DFT results

Within PET-OMat-S (machine-learned potential), Zn3HgCd4Te8 in C2 is found to have a Voigt–Reuss–Hill shear modulus of 16.21 GPa, a VRH Young's modulus of 42.42 GPa, a maximum zone-centre vibrational frequency of the computational cell of 166.0 cm-1, a mixing enthalpy with respect to I-42d ZnCdTe2 and I-42d HgCdTe2 of 3.526 meV/atom, a Hill-averaged Poisson ratio of 0.309 and a polycrystalline longitudinal elastic wave velocity v_l of 3.191 km/s.
Within PET-MAD-S 1.6+D3(BJ) (machine-learned potential), Cd2ZnTe3 in C2 is found to have a Voigt–Reuss–Hill shear modulus of 15.87 GPa, a VRH Young's modulus of 42.36 GPa, a Hill-averaged Poisson ratio of 0.335, a polycrystalline longitudinal elastic wave velocity v_l of 3.322 km/s, a v_t (polycrystal) of 1.655 km/s and an elastic Debye temperature θ_D of 173.9 K.
K2AgAs in Cmcm was studied in DFT (PBEsol), where its Voigt–Reuss–Hill shear modulus equals 11.88 GPa, its VRH Young's modulus equals 30.39 GPa, its Hill-averaged Poisson ratio equals 0.279, its polycrystalline longitudinal elastic wave velocity v_l equals 3.222 km/s, its v_t (polycrystal) equals 1.784 km/s and its elastic Debye temperature θ_D equals 192.6 K.
BN in P-6m2 was studied in r²SCAN+rVV10, where its Voigt–Reuss–Hill shear modulus equals 102.8 GPa, its VRH Young's modulus equals 250.8 GPa, its elastic tensor component C11 equals 935.9 GPa, its elastic tensor component C12 equals 206.7 GPa, its elastic tensor component C13 equals -1.21 GPa and its elastic tensor component C33 equals 42.80 GPa. Experimentally, BN (hexagonal, P63/mmc) has a Young's modulus of 84 GPa (ceramic, hot-pressed, parallel direction). Experimentally, BN (zincblende, F-43m) has a shear modulus of 399 GPa (single crystal, Brillouin scattering).